{"compound": "SnGe", "space_group": "F-43m", "system": "As substituting for Ge, 25% As", "method": "LAK", "remark": "doubtful", "electronic density of states near the Fermi level (within about 0.4 eV) [states/eV per atom]": 0.254}
{"compound": "AsFeTe3", "system": "sheet", "method": "RPBE", "remark": "doubtful", "electronic density of states near the Fermi level (within about 0.4 eV) [states/eV per atom]": 0.662, "spin polarization around the Fermi energy [%]": -55.58}
{"compound": "rhombohedral Co2GeLa", "space_group": "R-3m, rhombohedral", "system": "neutral lanthanum vacancy, cell size N_atoms = 32", "method": "LDA", "electronic density of states near the Fermi level (within about 0.4 eV) [states/eV per atom]": 1.051}
{"compound": "trigonal Bi2In3Sb", "space_group": "P3m1, trigonal", "system": "neutral bismuth-on-antimony antisite defect, cell size N_atoms = 24", "method": "GGA-PBEsol", "remark": "doubtful", "electronic density of states near the Fermi level (within about 0.4 eV) [states/eV per atom]": 0.105}
{"compound": "cubic Ba2CoO6W", "space_group": "Fm-3m, cubic", "system": "neutral barium vacancy, cell size N_atoms = 30", "method": "r²SCAN+rVV10", "remark": "doubtful", "electronic density of states near the Fermi level (within about 0.4 eV) [states/eV per atom]": 0.200, "spin polarization around the Fermi energy [%]": -97.72}
{"compound": "orthorhombic Al2NiPt", "space_group": "Pmn21, orthorhombic", "system": "substitutional gallium on the nickel site, doped with 12.5% gallium", "method": "GGA-PBE", "electronic density of states near the Fermi level (within about 0.4 eV) [states/eV per atom]": 0.366}
{"compound": "Nb2AlC MAX phase", "space_group": "P63/mmc", "system": "B substituting for C, 25% B", "method": "GGA-PBEsol", "electronic density of states near the Fermi level (within about 0.4 eV) [states/eV per atom]": 0.374}
{"compound": "CsCl-type AlRu", "method": "AM05", "electronic density of states near the Fermi level (within about 0.4 eV) [states/eV per atom]": 0.718}
{"compound": "γ-Ni", "method": "LDA", "electronic density of states near the Fermi level (within about 0.4 eV) [states/eV per atom]": 1.571, "spin polarization around the Fermi energy [%]": -57.53, "highest spin moment of any atom [μ_B]": 0.597, "expt.": "ordered moment = 0.6 μB (for Ni, reduced to saturation at 0 K)"}
{"compound": "monoclinic Co3Ni3Pt2", "space_group": "C2/m, monoclinic", "method": "LDA (VWN)", "electronic density of states near the Fermi level (within about 0.4 eV) [states/eV per atom]": 1.320, "spin polarization around the Fermi energy [%]": -61.07, "highest spin moment of any atom [μ_B]": 1.689}
{"compound": "quasi-skutterudite Ca3Rh4Sn13", "method": "LDA", "electronic density of states near the Fermi level (within about 0.4 eV) [states/eV per atom]": 0.396}
{"compound": "rhombohedral CHfN3Ti3", "space_group": "R3m, rhombohedral", "system": "neutral hafnium vacancy, biaxial ε∥ = +4.5% on (0001), 32 atoms/cell", "method": "GGA-PBEsol", "electronic density of states near the Fermi level (within about 0.4 eV) [states/eV per atom]": 0.319}
{"compound": "(11-20)-oriented hexagonal FeSe surface", "space_group": "P63/mmc, hexagonal", "system": "film thickness 3.7 Å", "method": "r²SCAN", "electronic density of states near the Fermi level (within about 0.4 eV) [states/eV per atom]": 0.864, "spin polarization around the Fermi energy [%]": -12.76, "highest spin moment of any atom [μ_B]": 3.026}
{"compound": "4Ha-NbSe2", "system": "neutral selenium vacancy (site 1 of 4), cell size N_atoms = 36", "method": "r²SCAN+D3(BJ)", "remark": "doubtful", "electronic density of states near the Fermi level (within about 0.4 eV) [states/eV per atom]": 0.646}
{"compound": "Si2CGe", "space_group": "P3m1", "method": "BLYP", "electronic density of states near the Fermi level (within about 0.4 eV) [states/eV per atom]": 0.165}
{"compound": "orthorhombic CGe3Si3Sn", "space_group": "Pmm2, orthorhombic", "method": "LDA", "electronic density of states near the Fermi level (within about 0.4 eV) [states/eV per atom]": 0.150}